| compound | space group | case | method | cell volume per atom [Å^3/atom] | experiment |
|---|---|---|---|---|---|
| Ca<sub>2</sub>ScSe<sub>3</sub> | C2/m | - | LDA | 22.3 | - |
| ordered Ga<sub>1.5</sub>Al<sub>0.5</sub>NSb | P3m1 | - | SevenNet-0 (machine-learned potential) | 18.5 | - |
| TaSi | Pnma | - | HSE06 | 15.1 | - |
| Fr2CuAgO4 | Amm2 | - | r2SCAN | 24.3 | - |
| BaMg5P4 | P-3m1 | - | MACE-MPA-0 (machine-learned potential) | 22.3 | - |
| ordered CdSnAs<sub>0.5</sub>PSb<sub>0.5</sub> | C2 | - | HSE06 | 28.3 | - |
| KAgCl<sub>2</sub> | C2/m | - | PBEsol | 36.8 | - |
| Y<sub>2</sub>In<sub>2</sub>S | R-3m | - | PBEsol | 25.5 | - |
| ordered Zr<sub>0.5</sub>Ti<sub>0.5</sub>TaSi | P4mm | - | PET-OMat-S (machine-learned potential) | 17.6 | - |
| hcp Co | P6<sub>3</sub>/mmc | - | PBEsol | 10.4 | volume = 11.08 Å³/atom (diffraction) |
| CuAu<sub>2</sub>In | P4/mmm | - | r2SCAN+rVV10 | 16.8 | - |
| WPtRu | P4/nmm | - | PET-OMat-S (machine-learned potential) | 15.2 | - |
| HfRuFeSi | Imm2 | - | MACE-MPA-0 (machine-learned potential) | 13.8 | - |
| Y6Co4NiPd | I4/mmm | - | HISS | 21.0 | - |
| TiSn<sub>2</sub>Se<sub>6</sub> | C2/m | - | rVV10 | 25.7 | - |
| Ni3In | Pm-3m | - | PET-OMat-S (machine-learned potential) | 13.0 | - |
| NaLi2KI4 | I-42m | - | mBEEF | 41.3 | - |
| zinc-blende GaSb | F-43m | - | r2SCAN+rVV10 | 28.5 | - |
| ordered Ge<sub>1.5</sub>Sn<sub>1.5</sub>C | Pmm2 | - | PET-OMat-S (machine-learned potential) | 20.6 | - |
| VCoSi | F-43m | +1.6% biaxial strain parallel to (001) | LDA | 12.8 | unstrained VCoSi (Pnma): volume = 12.23 Å³/atom (293 K, diffraction) |
| AgGaSe<sub>2</sub> | P-4m2 | - | MACE-MPA-0 (machine-learned potential) | 25.8 | AgGaSe2 (I-42d): volume = 24.26 Å³/atom (diffraction) |
| SrPb4 | I4/mmm | - | HSE06 | 35.8 | - |
| ordered Mg<sub>0.5</sub>Hg<sub>0.5</sub>Se<sub>0.75</sub>Te<sub>0.25</sub> | P3m1 | +1% biaxial strain parallel to (0001) | HSEsol | 29.1 | - |
| Y<sub>6</sub>Zn<sub>3</sub>AlGa<sub>2</sub> | Immm | uniaxial [001] strain of +3.6% | PET-OMat-S (machine-learned potential) | 23.4 | - |